[r²SCAN+rVV10] Li₂AuBi intermetallic in Cmcm, #63: formation energy from the elements = -0.43 eV atom⁻¹
[HSEsol] lithium magnesium telluride (Li₂Mg₃Te₄) in P-3m1, #164: computed Eg (direct) = 2.73 eV, crystal density = 4.55 g/cm^3, energy above the convex hull of competing phases = 28 meV per atom
[DFT (PBE)] manganese nitride (Mn₂N) in P4/nmm, #129: computed band-gap energy = 0.00 eV
[vdW-DF-cx] samarium silver sulfide (SmAgS₂) in R-3m, #166: crystal density = 6.30 g/cm^3, energy above the convex hull of competing phases = 100 meV per atom
[r2SCAN meta-GGA] thallium copper indium selenide (TlCu₂InSe₄) in I-42m, #121: volume per atom = 25.2 Å³ per atom
[r2SCAN meta-GGA] holmium silver selenide (HoAgSe₂) in P2₁2₁2₁, #19: volume per atom = 24.6 Å³ per atom
[r2SCAN meta-GGA] moganite (SiO2) in C2/c: shear modulus μ = 29 GPa, tensile modulus = 64 GPa [experiment: SiO2 (amorphous): shear modulus 30 GPa (quartz fiber), Young's modulus 73 GPa (bulk)]
[DFT (PBE)] scandium chromium hafnium oxide (ScCrHfO₅) in Cmc2₁, #36: crystal density = 5.74 g/cm^3, energy above the convex hull of competing phases = 71 meV per atom, cohesive energy of the solid = 6.74 eV atom⁻¹
[DFT (PBE)] LiScPd₂ intermetallic in Fm-3m, #225: magnetic moment per atom = 0.00 μB/atom
[an estimate of Eu²⁺'s light (r²SCAN+U ΔSCF and a learned potential's force constants, scaled to measurement)] Sr4Lu6O13 in P21/m: estimated photon energy of the 5d–4f luminescence of divalent europium = 1.18 eV
[DFT (PBE)] SmRh₂ intermetallic in P6/mmm, #191: crystal density = 9.51 g/cm^3, Fermi-level density of states = 1.78 per eV per atom
[r2SCAN meta-GGA] Ac2 Li1 O7 Si2 in P-42₁m, #113: magnetic moment per atom = 0.07 μB/atom
[G₀W₀@HSE06] CsSrBi in P4/nmm, start: HSE06: minimum direct G0W0 band gap (HSE06 starting point) = 2.00 eV, Eg^dir − Eg (HSE06+G0W0) = 0.06 eV
[r2SCAN meta-GGA] skutterudite IrAs₃: magnetic moment per atom = 0.00 μB/atom
[r²SCAN+U] iron chromium oxide (Fe₃CrO₆) in Cmc2₁, #36: crystal density = 4.97 g/cm^3
[r2SCAN meta-GGA] sodium actinium fluoride (NaAcF₄) in P3, #143: computed Eg (direct) = 7.66 eV
[r²SCAN+rVV10] Cs2MgI2Br2 in Pnma: crystal density = 3.95 g/cm^3, energy above the convex hull of competing phases = 28 meV per atom, cohesive energy of the solid = 3.07 eV atom⁻¹
[r²SCAN+rVV10] manganese sulfide (MnS) in P4₂/mnm, #136: formation energy from the elements = -1.07 eV atom⁻¹ [experiment: MnS (amorphous): formation enthalpy -51.1 kcal/mol (298 K, precipitated, pink)]
[DFT (PBEsol)] cadmium vanadium iodide (CdVI₄) in Cm, #8: formation energy from the elements = -0.46 eV atom⁻¹
[r2SCAN meta-GGA] B3 Ge1 Na1 in Cm, #8: energy above the convex hull of competing phases = 28 meV per atom
[DFT (PBE)] nickel copper boride (Ni₆CuB₃) in P6₃mc, #186: crystal density = 7.96 g/cm^3, energy above the convex hull of competing phases = 54 meV per atom, cohesive energy of the solid = 5.29 eV atom⁻¹, Fermi-level density of states = 0.51 per eV per atom
[r²SCAN+rVV10] Ba1 H3 O5 Ta1 in P1, #1: bulk modulus B = 74 GPa
[r2SCAN meta-GGA] gadolinium platinum selenide (Gd₃Pt₄Se) in P4/mmm, #123: highest magnetic moment on any atom = 7.02 μB, μ_0M_s = 0.49 T, abs(P(EF)) = 0.0 %, FM stabilisation energy against the most favourable competing order = -3 meV per magnetic atom
[r2SCAN meta-GGA] actinium neptunium oxide (AcNpO₄) in P2₁/c, #14: shear modulus μ = 57 GPa, tensile modulus = 147 GPa
[r²SCAN+rVV10] Br1 Cl3 In4 in R3, #146: formation energy from the elements = -0.91 eV atom⁻¹
[G₀W₀@HSE06] FeO in P21/c, start: HSE06: HSE06+G0W0 band gap = 2.16 eV, G0W0/HSE06 lowest spin-allowed direct bandgap = 2.43 eV, CBM exchange splitting (G0W0, HSE06 starting point) = 0.09 eV, VBM exchange splitting ΔEex (G₀W₀/HSE06) = 0.16 eV
[r²SCAN+rVV10] As1 Hf2 Te2 in R-3m, #166: formation energy from the elements = -1.06 eV atom⁻¹
[r2SCAN meta-GGA] actinium magnesium nitride (Ac₂Mg₃N₄) in P-3m1, #164: magnetic moment per atom = 0.00 μB/atom
[HSEsol] strontium hydride (SrH₂) in P6/mmm, #191: magnetic moment per atom = 0.00 μB/atom
[r2SCAN meta-GGA] D022-Mn3Ga in I4/mmm: shear modulus μ = 71 GPa, tensile modulus = 172 GPa
[r2SCAN meta-GGA] Mg₃Ir intermetallic in P6₃/mmc, #194: crystal density = 6.41 g/cm^3, energy above the convex hull of competing phases = 77 meV per atom, cohesive energy of the solid = 3.34 eV atom⁻¹, Fermi-level density of states = 0.33 per eV per atom
[r²SCAN+rVV10] 4H-SnS2 in P63mc: crystal density = 4.38 g/cm^3, energy above the convex hull of competing phases = -86 meV per atom, cohesive energy of the solid = 3.73 eV atom⁻¹ [experiment: SnS2 (P-3m1): density 4.49 g/cm³, cohesive energy 3.49 eV per atom (heats of formation)]